DFT results

Calculations on Al2GaP3 (R3) with PBEsol yield a ΔEf of -0.52 eV per atom.
Calculations on PbTl2HgCl4 (C2/m, #12) ((100) biaxial strain, ε = -2%) with HSE06 yield a calculated electronic band gap of 2.39 eV.
With r2SCAN, we obtain for AgEuSF (P4/nmm, #129) a V/N of 18.4 Å3/atom.
Calculations on Sc2CuO (R3m, #160) with r2SCAN-L yield a V/N of 14.6 Å3/atom.
With r2SCAN+SOC, we obtain for RbAlF4 (P4/mmm) a V/N of 14.0 Å3/atom. In experiments on it, the volume is 14.07 Å³/atom (diffraction).
With LDA, we obtain for HgRb2Se2 (I4/mmm, #139) a calculated smallest direct gap of 1.538 eV.
Calculations on SnPb2STe2 (P3m1, #156) (+1.6% equibiaxial strain in (0001), other strain components zero) with r2SCAN yield an average nearest-neighbor distance of 3.068 Å, a distance from tellurium to the closest atom in its first coordination shell of 3.107 Å and a longest center-to-vertex distance in the Te coordination polyhedron of 3.419 Å.
With DD-PBE0, we obtain for HfGeO4 (I-4m2, #119) (in the unit cell of HfSnO4) a calculated electronic band gap of 4.31 eV.